tetragonal FeIr3Al4 (P4/mmm, tetragonal) was studied in DFT-r2SCAN, where its shear modulus equals 146 GPa, its modulus of elasticity equals 364 GPa, its Poisson ratio equals 0.25, its density ρ equals 11.9 g cm⁻³, its incompressibility K equals 240 GPa and its universal anisotropic index equals 0.00.
Within DFT-r2SCAN, Mn2Pd6Pt (C2/m) is found to have a shear modulus of 57.6 GPa, a modulus of elasticity of 155 GPa, a Poisson ratio of 0.35, a density ρ of 11.7 g cm⁻³, an incompressibility K of 170 GPa and a universal anisotropic index of 1.7.
Within r2SCAN+rVV10, monoclinic CsRbTiS3 (C2/m, monoclinic) is found to have a shear modulus of 8.6 GPa, a modulus of elasticity of 22.6 GPa, a Poisson ratio of 0.31, a density ρ of 3.10 g cm⁻³, an incompressibility K of 19.3 GPa and a universal anisotropic index of 2.1.
Within r2SCAN+U+rVV10, cubic C3H3MnNaO6 (P213, cubic) is found to have a shear modulus of 10.8 GPa, a modulus of elasticity of 26.4 GPa, a Poisson ratio of 0.23, a density ρ of 1.90 g cm⁻³, an incompressibility K of 16.0 GPa and a universal anisotropic index of 0.43.
Within DFT-r2SCAN, orthorhombic LuOsB4 (Pbam, orthorhombic) is found to have a shear modulus of 191 GPa, a modulus of elasticity of 457 GPa, a Poisson ratio of 0.20, a density ρ of 11.4 g cm⁻³, an incompressibility K of 252 GPa and a universal anisotropic index of 0.07.
Ba4LaS5 (I4/m) was studied in r2SCAN+rVV10, where its shear modulus equals 29.6 GPa, its modulus of elasticity equals 74.9 GPa, its Poisson ratio equals 0.26, its density ρ equals 4.59 g cm⁻³, its incompressibility K equals 53.1 GPa and its universal anisotropic index equals 1.2.
La5Mo4O16 (P1) was studied in r2SCAN+U, where its shear modulus equals 59.2 GPa, its modulus of elasticity equals 155 GPa, its Poisson ratio equals 0.31, its density ρ equals 6.64 g cm⁻³, its incompressibility K equals 135 GPa and its universal anisotropic index equals 0.47.
As measured, ZnFe2O4 (Fd-3m) has a shear modulus of 62.5 GPa (single crystal, Hill average of ultrasonic elastic constants of Watanabe et al.), a density of 5.29 g/cm³ (spinel) and a bulk modulus of 178 GPa (franklinite, isothermal, third-order Birch-Murnaghan, K' = 4.6). spinel ZnFe2O4 (Fd-3m) was studied in r2SCAN+U, where its shear modulus equals 75.2 GPa, its modulus of elasticity equals 198 GPa, its Poisson ratio equals 0.32, its density ρ equals 5.31 g cm⁻³, its incompressibility K equals 184 GPa and its universal anisotropic index equals 0.42.
Within DFT-r2SCAN, rhombohedral Li8ThSe6 (R-3, rhombohedral) is found to have a shear modulus of 22.7 GPa, a modulus of elasticity of 56.6 GPa, a Poisson ratio of 0.25, a density ρ of 4.11 g cm⁻³, an incompressibility K of 37.0 GPa and a universal anisotropic index of 0.19.
tetragonal AgCu2VSe4 (P-42m, tetragonal) was studied in DFT-r2SCAN, where its shear modulus equals 16.4 GPa, its modulus of elasticity equals 42.0 GPa, its Poisson ratio equals 0.28, its density ρ equals 5.21 g cm⁻³, its incompressibility K equals 32.4 GPa and its universal anisotropic index equals 0.77.
Within DFT-r2SCAN, trigonal Ba2Zn2O2TeSe (P3m1, trigonal) is found to have a shear modulus of 24.3 GPa, a modulus of elasticity of 63.0 GPa, a Poisson ratio of 0.29, a density ρ of 5.47 g cm⁻³, an incompressibility K of 50.4 GPa and a universal anisotropic index of 0.09.
hexagonal DyPtP (P-6m2, hexagonal) was studied in DFT-r2SCAN, where its shear modulus equals 53.0 GPa, its modulus of elasticity equals 141 GPa, its Poisson ratio equals 0.33, its density ρ equals 11.4 g cm⁻³, its incompressibility K equals 132 GPa and its universal anisotropic index equals 0.33.
hexagonal CsGaSiO4 (P63, hexagonal) was studied in DFT-r2SCAN, where its shear modulus equals 38.0 GPa, its modulus of elasticity equals 96.7 GPa, its Poisson ratio equals 0.27, its density ρ equals 4.23 g cm⁻³, its incompressibility K equals 69.4 GPa and its universal anisotropic index equals 0.45.
Within DFT-r2SCAN, tetragonal Nb5Ru10ZnB4 (P4/m, tetragonal) is found to have a shear modulus of 145 GPa, a modulus of elasticity of 371 GPa, a Poisson ratio of 0.28, a density ρ of 10.1 g cm⁻³, an incompressibility K of 278 GPa and a universal anisotropic index of 0.02.
Within DFT-r2SCAN, monoclinic Na3Cu2SbO6 (C2/m, monoclinic) is found to have a shear modulus of 59.5 GPa, a modulus of elasticity of 148 GPa, a Poisson ratio of 0.24, a density ρ of 5.09 g cm⁻³, an incompressibility K of 86.6 GPa and a universal anisotropic index of 0.94.
VPd5Au2 (I4/mmm) was studied in DFT-r2SCAN, where its shear modulus equals 57.1 GPa, its modulus of elasticity equals 155 GPa, its Poisson ratio equals 0.35, its density ρ equals 13.2 g cm⁻³, its incompressibility K equals 176 GPa and its universal anisotropic index equals 0.71.